Calculations on GeSiC2 (space group R3m) (at 10 GPa) with GFN1-xTB (tight binding) yield an average volume per atom of 11.6 Å3/atom.
With DFT (r2SCAN), we obtain for InCuAgMg (space group F-43m, no. 216) a formation enthalpy of -0.09 eV atom⁻¹.
Calculations on Zn2LiNaK2Te4 (space group C222, no. 21) with DFT (r2SCAN) yield an effective mass of electrons of 0.20 m_0.
With MS-PBEl, we obtain for Heusler InNi2Mg an average volume per atom of 14.4 Å3/atom.
With optB86b-vdW, we obtain for Al2CuAg (space group R3m, no. 160) a calculated VBM–CBM gap of 0.00 eV.
Calculations on MgAuZn2 (space group P4/mmm) with DFT (PBEsol) yield a bulk modulus of 93 GPa.
Calculations on ω-tungsten diboride with DFT (r2SCAN) (remark: without LO-TO splitting) yield a highest-frequency Γ mode without LO–TO splitting of 911 1/cm.
With MS0, we obtain for Zn2Ge2P3Sb (space group C2, no. 5) (-3.6% strain along [010], no Poisson relaxation) a calculated VBM–CBM gap of 1.10 eV.
With PET-OMat-S+D3(BJ) (machine-learned potential), we obtain for AsH (space group Ama2, no. 40) (remark: doubtful: it relaxed to a cell whose proportions differ from the given one's by over 8%) a lowest optical phonon frequency at Γ (imaginary shown as negative) of 65.25 1/cm.
Calculations on AlCu5Ag2 (space group I4/mmm, no. 139) with hybrid DFT (HSE06) yield an electronic density of states near the Fermi level (within about 0.2 eV) of 0.184 states/eV per atom.
With DFT (PBEsol), we obtain for Ba2SiAl (space group R3m) a formation enthalpy of -0.34 eV atom⁻¹.
With hybrid DFT (HSE06), we obtain for CuAsTe (space group P-3m1, no. 164) a calculated VBM–CBM gap of 0.00 eV.
With hybrid DFT (HSE06), we obtain for Sc2SbS (space group R-3m, no. 166) a θD from elastic constants of 403.0 K.
With HISS, we obtain for CaPdAl6 (space group P4/mmm) (-2.4% biaxial strain in the (001) plane) (remark: doubtful) a ΔE vs. the undeformed cell of 7.244 meV/atom.
With optB88-vdW, we obtain for TiSi4C5 (space group I-4m2, no. 119) (remark: doubtful: it includes the strain energy of another functional's geometry) a formation enthalpy of -0.24 eV atom⁻¹.
With DFT (PBEsol), we obtain for Na2K2SSe (space group P4mm, no. 99) an average high-frequency dielectric constant of 3.783, an isotropically averaged refractive index n(λ → ∞) of 1.945 and a birefringence (ne − no) of -0.005.
With r2SCAN50, we obtain for Hg2Cd3S4Te (space group Imm2, no. 44) (at a pressure of 1 GPa) a calculated minimum direct band gap of 3.002 eV.
With DFT (r2SCAN), we obtain for TiNiGa (space group I4mm) an average volume per atom of 13.5 Å3/atom. As measured, TiNiGa (P-62m) has a volume of 14.08 Å³/atom (diffraction).
With MACE-MPA-0 (machine-learned potential), we obtain for Fe6Mo2CrSi3 (space group Immm, no. 71) a formation enthalpy of -0.21 eV atom⁻¹.
With DFT (PBEsol), we obtain for VNbN2 (space group P-6, no. 174) a single-crystal elastic constant C33 of 847.3 GPa, a single-crystal elastic constant C44 of 243.8 GPa, a Poisson's ratio (Voigt–Reuss–Hill average) of 0.218, a longitudinal wave velocity of the polycrystalline aggregate of 9.358 km/s, an isotropic aggregate VS of 5.616 km/s and a θD from elastic constants of 871.9 K.
With HSEsol, we obtain for FeTiO3 (space group Amm2, no. 38) a net spin moment of 0.80 μB per atom.
Calculations on TiPTe (space group Immm, no. 71) (lattice fixed to that of TiPSe) with DFT (r2SCAN) (remark: without LO-TO splitting) yield a highest-frequency Γ mode without LO–TO splitting of 419 1/cm.
Calculations on Cu3Rh (space group Pmmm, no. 47) (lattice fixed to that of AuCu3) with DFT (PBEsol) yield a net spin moment of 0.07 μB per atom.
Calculations on RhV (space group Cmmm, no. 65) (biaxially strained by +3% in the (100) plane) with DFT (PBEsol) yield a lowest optical phonon frequency at Γ (imaginary shown as negative) of 131.3 1/cm.
Calculations on Ba2CdCu (space group R3m) with DFT (r2SCAN) yield an electronic density of states near the Fermi level (within about 0.2 eV) of 0.879 states/eV per atom and a mean Fermi speed of 3.782 10⁵ m/s.
With DFT (PBEsol), we obtain for InAlAsSb (space group R3m, no. 160) (remark: without LO-TO splitting) a highest-frequency Γ mode without LO–TO splitting of 344 1/cm.
With DFT (PBEsol), we obtain for InCdPSe (space group R3m, no. 160) a single-crystal elastic constant C13 of 38.66 GPa, a single-crystal elastic constant C33 of 105.9 GPa, a single-crystal elastic constant C44 of 19.56 GPa, a Poisson's ratio (Voigt–Reuss–Hill average) of 0.328, a longitudinal wave velocity of the polycrystalline aggregate of 4.149 km/s and an isotropic aggregate VS of 2.097 km/s.
Calculations on Sn2Ag (space group P6_3/mmc, no. 194) with DFT (r2SCAN) yield an average volume per atom of 23.9 Å3/atom.
With DFT (PBEsol), we obtain for Al2In2NSb3 (space group P3m1, no. 156) an electronic density of states near the Fermi level (within about 0.2 eV) of 0.164 states/eV per atom, an isotropic shear modulus μ (Hill approximation) of 20.72 GPa, a VRH Young's modulus of 55.21 GPa, a single-crystal elastic constant C11 of 78.06 GPa, a single-crystal elastic constant C12 of 43.14 GPa and a single-crystal elastic constant C13 of 35.92 GPa.
Calculations on MgIn2TiO6 (space group R3) with DFT (PBEsol) yield a single-crystal elastic constant C13 of 92.59 GPa, a single-crystal elastic constant C33 of 215.7 GPa, a single-crystal elastic constant C44 of 64.96 GPa, a Poisson's ratio (Voigt–Reuss–Hill average) of 0.303, a longitudinal wave velocity of the polycrystalline aggregate of 6.566 km/s and an isotropic aggregate VS of 3.488 km/s.
With DFT (PBEsol), we obtain for CsFr2H3 (space group I4/mmm, no. 139) an effective mass of electrons of 0.38 m_0.
With rev-vdW-DF2, we obtain for SiSbH (space group R3m, no. 160) an effective mass of electrons of 0.29 m_0.